{"formula": "Nb2CN", "sg": "R-3m", "xc": "r2SCAN meta-GGA", "atomic volume [A^3/atom]": 11.1}
{"formula": "TaNb2N3", "sg": "Cm", "case": "+0.75% uniaxial strain along [010]", "xc": "PET-MAD-S 1.6 (machine-learned potential)", "atomic volume [A^3/atom]": 10.9}
{"formula": "FeInNP", "sg": "#25", "case": "-1.5% (001) biaxial strain", "xc": "GGA-PBEsol", "atomic volume [A^3/atom]": 14.9}
{"formula": "LiAlO2", "sg": "R3m", "case": "at 4.5 GPa", "observed": "LiAlO2 (P41212) at ambient pressure: volume 10.43 Å³/atom (345 K, diffraction)", "xc": "GGA-PBE", "atomic volume [A^3/atom]": 8.8}
{"formula": "HfVSi2", "sg": "#47", "xc": "DFT-LDA", "atomic volume [A^3/atom]": 14.5}
{"formula": "PbLi8O6", "sg": "#148", "observed": "volume 9.24 Å³/atom (diffraction)", "xc": "GGA-PBE", "atomic volume [A^3/atom]": 9.8}
{"formula": "HfZrNb2Si4", "sg": "Pmmm", "case": "at 9 GPa", "xc": "GGA-PBEsol", "atomic volume [A^3/atom]": 15.4}
{"formula": "BiGaNi2", "sg": "#26", "case": "+2.4% axial strain in the [001] direction", "xc": "DFT-LDA", "atomic volume [A^3/atom]": 15.6}
{"formula": "VOSe", "sg": "#65", "xc": "GGA-PBEsol", "atomic volume [A^3/atom]": 13.9}
{"formula": "Sn5MgO6", "sg": "#99", "case": "-0.8% (001) biaxial strain", "xc": "PBE+D3(BJ)", "atomic volume [A^3/atom]": 17.2}
{"formula": "SnVS4", "sg": "#12", "case": "+1.6% axial strain in the [001] direction", "xc": "DFT-LDA", "atomic volume [A^3/atom]": 18.7}
{"formula": "AlAgO2", "sg": "#194", "observed": "volume 11.09 Å³/atom (diffraction)", "xc": "CHGNet 0.3.0 (machine-learned potential)", "atomic volume [A^3/atom]": 11.4}